Computed values

Compound	Symmetry	System	Theory	Remark	Result	experiment
Pb6SSeTe4	Cm, monoclinic	under biaxial strain of -3% in the (100) plane, other dimensions fixed	HSE06	-	theoretical bandgap 0.71 eV	-
tin monoxide (SnO)	Pca21, orthorhombic	-1.5% uniaxial deformation along [100]	rev-vdW-DF2	-	conduction-band effective mass 0.49 m_0	-
cerium fluorosulfide (CeSF)	P4/nmm, tetragonal	+1.5% (001) biaxial strain	PBEsol+SOC	-	magnetic moment 0.29 Bohr magnetons per atom	-
V2Ag3LiK2O8	P-4, tetragonal	-1% (001) biaxial strain	GW (G0W0@r2SCAN)	-	theoretical lowest direct band-gap energy E_dir 3.428 eV	-
L10 iron palladium	-	-	r2SCAN	doubtful: it includes the strain energy of another functional's geometry	E − E(CsCl-type) -104.4 meV atom⁻¹	-
cubic copper nitride	-	-1.6% (110) biaxial strain	PET-OMAD-S+D3(BJ) (machine-learned potential)	-	mean atomic volume 12.8 Å³/atom	unstrained Cu3N (Pm-3m): volume = 13.87 Å³/atom (diffraction)
calcium orthostannate (Ca2SnO4)	Pbam, orthorhombic	under biaxial strain of +3% in the (100) plane, other dimensions fixed	PBEsol	-	theoretical bandgap 2.57 eV	unstrained Ca2SnO4 (Pbam): band gap = 5.05 eV
Sn2Sc2O7	Fd-3m, cubic	-	rigid-ion Morse (force field)	-	vL (polycrystal) 7.234 km/s; S-wave velocity of the polycrystalline material 4.195 km/s; elastic Debye temperature θD 602.5 K	-
monochlorosilane (SiH3Cl)	Cmc21, orthorhombic	-	r2SCAN+D3(BJ)	-	conduction-band effective mass 0.72 m_0	-
Pt5TiP	P4/mmm, tetragonal	+2% (001) biaxial strain	PBEsol	-	mean atomic volume 15.2 Å³/atom	-
HfV2C2	Immm	-	PBEsol	-	mean atomic volume 11.8 Å³/atom	-
neptunium (Np)	P4/nmm, tetragonal	-	SOGGA11	-	N(E) within ~0.2 eV of EF 1.861 states/eV per atom	-
AlCo7	Fm-3m, cubic	-	r2SCAN	doubtful: it includes the strain energy of another functional's geometry	formation energy -0.08 eV atom⁻¹	-
Pt2VSe6	P-3m1, trigonal	-	rev-vdW-DF2	-	mean atomic volume 20.8 Å³/atom	-
ZrHfAg2Y2S8	C2/m, monoclinic	-	MACE-MPA-0 (machine-learned potential)	-	formation energy -1.45 eV atom⁻¹	-
ZrAlGe	Cmcm	-	PET-OMat-S (machine-learned potential)	-	bulk modulus B 103 GPa	-
Pb2CaTe3	Immm, orthorhombic	uniaxial strain ∥ [010]: +1%, transverse dimensions constant	BLYP	-	conduction-band effective mass 0.17 m_0	-
Co2Fe3Mn2	Cm, monoclinic	under +5.4% shear between [010] and [001]	r2SCAN	-	magnetic moment 2.67 Bohr magnetons per atom	-
ZrHfMg2N4	P2/m, monoclinic	-	PBEsol	-	mean atomic volume 11.2 Å³/atom	-
Ni2NpGe2	I4/mmm, tetragonal	-	PBEsol+SOC	not the ground state	magnetic moment 0.64 Bohr magnetons per atom	-
AlCuMg2S4	I-42m, tetragonal	-	r2SCAN	-	crystal density 2.720 g cm⁻³; mean NN distance 2.316 Å; lattice constant a 5.472 Å; unit-cell edge length c 10.90 Å; mean bond length between the Al site and its 4 nearest neighbours 2.264 Å	-
CrCo2B4	Immm	-	HSE06	-	theoretical bandgap 0.00 eV	-
In3Pd2Y3	P-62m, hexagonal	-2.4% (0001) biaxial strain	HSEsol	-	theoretical bandgap 0.00 eV	-
Al5GaP5As	Pmm2	-	LDA	-	direction-averaged hole mass mh (harmonic mean) 0.316 m_0	-
B5N2P2Sb	R3m, rhombohedral	-	PBEsol	-	mean atomic volume 10.4 Å³/atom	-
ScMg2As2	P-3m1, trigonal	-2% (10-10) biaxial strain	rVV10	-	mean atomic volume 20.9 Å³/atom	-
CdCoF5	Immm	+3.6% shear strain between [010] and [001]	PBEsol	doubtful: two programs disagree under PBEsol	magnetic moment 0.57 Bohr magnetons per atom	-
Al5Cu2	R-3m, rhombohedral	+1.6% (0001) biaxial strain	SevenNet-l3i5 (machine-learned potential)	-	mean atomic volume 14.9 Å³/atom	-
Al3RhZn2	R-3m, rhombohedral	P = 10 GPa	PET-OMat-S (machine-learned potential)	-	second-order elastic constant C44 56.90 GPa; isotropic Poisson ratio (VRH) 0.349; vL (polycrystal) 5.861 km/s; S-wave velocity of the polycrystalline material 2.819 km/s; elastic Debye temperature θD 386.2 K	-
Al2NiIr2MnTi2	P-4m2, tetragonal	-	PET-OMat-S (machine-learned potential)	-	formation energy -0.81 eV atom⁻¹	-
Fe2CaC2	I4/mmm, tetragonal	P = 6 GPa	LDA	-	N(E) within ~0.2 eV of EF 0.540 states/eV per atom	-
Al3PtFe2	P4/mmm, tetragonal	+2% uniaxial deformation along [100]	SOGGA	-	mean atomic volume 12.3 Å³/atom	-